Computed values

When Tb$_4$Pb$_2$C (space group #139) is calculated with r²SCAN, the theoretical density is 9.40 g/cm3, the E$_{hull}$ (compound itself excluded from the hull) is -13 meV atom⁻¹ and the density of states at the Fermi energy is 0.08 per eV per atom.
When SrSn$_3$Te$_4$ (space group #123) is calculated with r2SCAN+rVV10, the theoretical density is 5.96 g/cm3, the E$_{hull}$ (compound itself excluded from the hull) is 28 meV atom⁻¹ and the cohesive energy is 3.49 eV per atom.
We ran r2SCAN+D4 on GeTe (space group #62) and found that its modulus of rigidity is 13 GPa and its E-modulus is 34 GPa. Experimentally, GeTe (R3m) has a shear modulus of 23.4 GPa (ultrasonic pulse-echo time of flight) and a Young's modulus of 50.9 GPa (resonant ultrasound spectroscopy at room temperature).
We ran r2SCAN+U ΔSCF, scaled to measurement on Na$_3$GdI$_3$Cl$_3$ (space group #146) and found that its estimated energy of the first Ce³⁺ 4f–5d absorption band is 3.42 eV.
We ran r²SCAN on the (001) surface of Os3PtAl4 (space group P4/mmm) and found that its specific surface energy is 2.23 J/m^2.
We ran HSE06+D3 on BaAl2Te4 (space group Cccm) and found that its calculated band gap E$_g$ is 2.16 eV.
We ran the study of doping limits (r2SCAN+rVV10, against HSE06's band edges) on CdGaSbTe (space group R3m) and found that its n-type doping limit below the CBM is -0.37 eV and its p-type doping limit relative to the valence band maximum is -0.05 eV.
We ran r2SCAN+rVV10 on Ba$_6$Zn$_2$Ga (space group #69) and found that its modulus of rigidity is 10 GPa and its E-modulus is 24 GPa.
When Ta5Se2 (space group I4/mmm) is calculated with r2SCAN+D4, the sliding barrier ΔE$_{slide}$ is 5.92 meV/Å^2 and the interlayer slip barrier (harder-to-shear interface if there are two) is 5.92 meV/Å^2.
We ran r2SCAN+rVV10 on the (110) surface of RhAu8 (space group I4/mmm) and found that its workfunction is 5.22 eV.
When GdPd$_2$O$_4$ (space group #88) is calculated with r²SCAN (remark: the magnetic order is undecided), the net magnetization is 0.00 Bohr magnetons per atom.
When CsRbSn$_2$O$_3$ (space group #166) is calculated with HSE06+D3, the formation enthalpy is -1.50 eV per atom.
When D03 TaW$_3$ is calculated with r²SCAN, the K$_0$ is 292 GPa.
We ran r²SCAN on Hf$_3$Cu$_4$ (space group #139) and found that its formation enthalpy is -0.16 eV per atom.
We ran B3LYP on Mg$_{26}$ZnSe$_{27}$ (space group #225) and found that its net magnetization is 0.00 Bohr magnetons per atom.
When Sb$_3$O$_2$Se$_3$ (space group #139) is calculated with HSE, the calculated band gap E$_g$ is 0.06 eV.
When Sm$_2$HgO$_4$ (space group #12) is calculated with HSE (remark: 4f levels left out), the calculated band gap E$_g$ is 3.85 eV.
We ran r2SCAN+D4 on TiSeS (space group #11) and found that its theoretical density is 4.17 g/cm3, its E$_{hull}$ (compound itself excluded from the hull) is 0 meV atom⁻¹ and its density of states at the Fermi energy is 0.07 per eV per atom.
We ran r2SCAN (on a learned potential's structures, which DFT didn't relax again where its forces were small, with any size correction from that potential's own relaxations) on BiInO4 (space group Cmmm) (remark: here with no correction for the supercell's size) and found that its diffusion barrier of interstitial copper along the most favourable path is 0.124 eV.
When HfTi$_3$C$_4$ (space group #65) is calculated with r²SCAN, the theoretical density is 7.14 g/cm3, the E$_{hull}$ (compound itself excluded from the hull) is 42 meV atom⁻¹, the cohesive energy is 7.32 eV per atom and the density of states at the Fermi energy is 0.13 per eV per atom.
We ran r2SCAN+rVV10 on Ag$_2$HgGeSe$_4$ (space group #82) and found that its net magnetization is 0.00 Bohr magnetons per atom.
We ran r²SCAN on Ta$_6$Mo$_5$Ni(001) (space group #71) (nonmagnetic calculation) and found that its specific surface energy is 2.74 J/m^2.
We ran r2SCAN+rVV10 on ThRu$_3$Si$_2$ (space group #191) and found that its modulus of rigidity is 100 GPa and its E-modulus is 259 GPa.
We ran r2SCAN+rVV10 on BaMg2Ge2 (space group I4/mmm) and found that its net magnetization is 0.00 Bohr magnetons per atom.
We ran LDA on HfPtSi(101) (space group #62) and found that its workfunction is 4.16 eV.
We ran r2SCAN, against HSE06's band edges on Rh on Ga's site in β-Ga2O3 (space group C2/m) and found that its defect donor level below the conduction band edge is 2.38 eV and its energy separation between the deepest defect level and the nearest band edge is 1.80 eV.
We ran r2SCAN, against HSE06's band edges on Co on the Sc site in B-type Sc$_2$O$_3$ (space group #12) and found that its defect donor level below the conduction band edge is 3.79 eV, its acceptor CTL w.r.t. VBM is 2.50 eV and its energy separation between the deepest defect level and the nearest band edge is 2.50 eV.
When Hg$_2$CdSe$_3$ (space group #9) is calculated with r2SCAN+rVV10, the formation enthalpy is -0.39 eV per atom.
We ran r²SCAN on Ti$_3$V$_3$N (space group #227) and found that its K$_0$ is 180 GPa.
When a neutral Sn-site vacancy in NaPd$_6$Sn$_4$ (space group #187) is calculated with r²SCAN, the total magnetic moment change ΔM upon vacancy formation is 0.00 μB.
We ran r2SCAN+rVV10 on AgMgGaTe$_3$ (space group #21) and found that its net magnetization is 0.00 Bohr magnetons per atom.
We ran r²SCAN on FeV$_{15}$Si$_8$O$_{56}$ (space group #146) and found that its formation enthalpy is -2.50 eV per atom.